[GGA-PBEsol] Li4La4SiGe3 (space group C2), on the lattice of La4Zn4SiGe3: density of states within about 0.4 eV of the Fermi level = 0.868 states/eV per atom
[SevenNet-0 (machine-learned potential)] Sc2SiSe (space group R-3m), +3% uniaxial strain along [11-20]: energy relative to the unstrained cell = 2.434 meV/atom, uniaxial stress, positive in tension = 1.262 GPa
[PET-OMat-S (machine-learned potential)] Al5Cu2Ag2Ir (space group Cm): energy of formation = -0.27 eV per atom
[PET-MAD-S 1.6 (machine-learned potential)] BiInNaH (space group P6_3mc): bulk modulus = 25 GPa
[r²SCAN] RhIrBaO6 (space group P312): lattice constant a = 5.290 Å, lattice constant c = 5.555 Å, density = 6.519 g/cm³, mean distance to the nearest neighbour = 2.028 Å, shortest distance from O to its first shell of neighbours = 1.942 Å, longest distance from O to its first shell of neighbours = 1.962 Å
[MN12-SX] benzene I (C6H6), +0.75% biaxial strain in the (010) plane: calculated smallest direct gap = 5.410 eV [measured: unstrained C6H6 (Pbca): band gap = 7.6 eV (lower end of the quoted range of measured gaps)]
[HSE] GaAu2Mg (space group Fm-3m): density of states within about 0.2 eV of the Fermi level = 0.222 states/eV per atom
[r2SCAN+rVV10] ordered Ta0.2Nb0.8 (space group C2/m): density of states within about 0.2 eV of the Fermi level = 1.405 states/eV per atom
[PBEsol+DMFT] NiCaBr6 (space group R-3): largest lasting moment of a d shell in the paramagnet = 0.007 μB, largest instantaneous moment of a d shell = 1.105 μB
[SevenNet-0 (machine-learned potential)] InSc6YN8 (space group C2/m), +2% biaxial strain in the (001) plane: energy relative to the unstrained cell = 10.33 meV/atom, mean in-plane stress, positive in tension = 6.693 GPa
[DFT-LDA] FeSi (space group F-43m) (remark: doubtful): volume = 15.8 Å³ per atom
[PBEsol+SOC] CoCa3O (space group Pm-3m), spins up-up-down: net moment = 0.07 μB per atom
[PET-OMAD-S (machine-learned potential)] GeSn3TeSe3 (space group Immm): volume = 26.2 Å³ per atom
[SCAN] fct CoPt (remark: not the ground state): net moment = 0.00 μB per atom [measured: net moment = 1.2 μB/atom]
[r²SCAN] kesterite CZSiS: mean electron mass = 0.24 electron masses
[GAM] In3Al4AsBi6 (space group R3m), +1.6% uniaxial strain along [0001]: energy relative to the unstrained cell = 1.485 meV/atom, uniaxial stress, positive in tension = 0.805 GPa
[DFT-LDA] C16H4F6N2S2 (space group P-1): calculated band gap = 2.32 eV
[HSE06+D3(BJ)] TlGaSTe (space group P3m1), +1% biaxial strain in the (0001) plane: density of states within about 0.2 eV of the Fermi level = 0.043 states/eV per atom
[r²SCAN] Cu8FeCo (space group Cmmm): net moment = 0.47 μB per atom
[r²SCAN] PbGe4Se5 (space group Immm): energy of formation = -0.22 eV per atom
[GGA-PBEsol] Cu4AuRh (space group Pmmm): lattice constant a = 2.710 Å, lattice constant c = 8.172 Å, density = 12.04 g/cm³, mean distance to the nearest neighbour = 2.554 Å
[PET-OMAD-S (machine-learned potential)] AgZnIn2 (space group R-3m), +2.4% biaxial strain in the (0001) plane, other dimensions held: energy relative to the unstrained cell = 7.969 meV/atom, mean in-plane stress, positive in tension = 2.483 GPa
[HSE] ordered PbS0.4Te0.6 (space group R-3m): calculated band gap = 1.01 eV
[r²SCAN] Sc3Hf2ZrRu3Ir3 (space group Imm2): longest distance from Sc to its first shell of neighbours = 2.808 Å